First-principles data

As1 Bi1 Ga1 In1 in R3m by DFT-PBE → formation energy per atom -0.11 eV per atom
AgHF2 in R-3m by PBEsol+D3(BJ) → formation energy per atom -1.19 eV per atom
Ba1 Cu2 O2 in I4$_1$/amd, (100)-plane biaxial strain: -1.5% by PW91 → directionally averaged hole effective mass (harmonic mean) 0.862 mₑ
Ru2Co2Cu3Al7 in P4mm, +2.4% biaxial strain in the (001) plane by PET-OMat-S (machine-learned potential) → atomic volume 13.2 Å³ per atom
Ca1 Ge2 Hf1 Mg1 in Cmmm, (001)-plane biaxial strain: +2% by MACE-MPA-0 (machine-learned potential) → strain energy 6.011 meV atom⁻¹, avg. in-plane stress (+ = tension) 2.233 GPa
Hf1 Li2 Pb1 Se4 in Pmm2, at 1 GPa by WC → calculated minimum direct band gap 0.476 eV
Al1 Au1 P2 Pt10 in Pmmm, (001)-plane biaxial strain: +0.75% by AM05 (remark: doubtful) → electronic density of states near the Fermi level (within about 0.4 eV) 0.454 states/eV per atom
ordered Mg$_{0.5}$Zn$_{0.5}$O in Pmc2$_1$, under uniaxial strain of +2% in the [100] direction by LDA (VWN) → calculated minimum direct band gap 2.036 eV; vs experimental value: Mg0.5Zn0.5O (alloy, P63mc): band gap 4.5 eV (film)
Cr1 Cs1 F6 K1 in F$\bar{4}$3m by CHGNet 0.3.0 (machine-learned potential) (remark: without LO-TO splitting) → top zone-centre optical mode 470 cm^-1
gallium antimonide, under uniaxial strain of +3% in the [111] direction by DFT-PBE → lowest zone-centre optic mode frequency (negative when imaginary) 201.9 cm^-1
Mn10 Pr1 Si2 in P4/nmm by DFT-PBE → a-axis lattice constant 8.465 angstrom, lattice constant c 4.753 angstrom
Bi1 S3 Sb1 in R3m by SevenNet-l3i5+D3(BJ) (machine-learned potential) → elastic modulus C$_{44}$ 27.51 GPa
Br1 Cl1 Cs1 I1 Sn1 in P4/mmm, under uniaxial strain of +2.4% in the [100] direction by PET-OMAD-S (machine-learned potential) → atomic volume 39.8 Å³ per atom
O3-NaCoO2 in R-3m, at 5 GPa by MACE-MPA-0 (machine-learned potential) → atomic volume 9.5 Å³ per atom
ordered In$_{0.2}$Ga$_{0.8}$As in I$\bar{4}$ by PET-OMat-S+D3(BJ) (machine-learned potential) → bulk modulus B$_0$ 62 GPa
Co1 Cu1 in P$\bar{6}$m2, (10$\bar{1}$0)-plane biaxial strain: +0.75% by MACE-MPA-0 (machine-learned potential) → atomic volume 11.5 Å³ per atom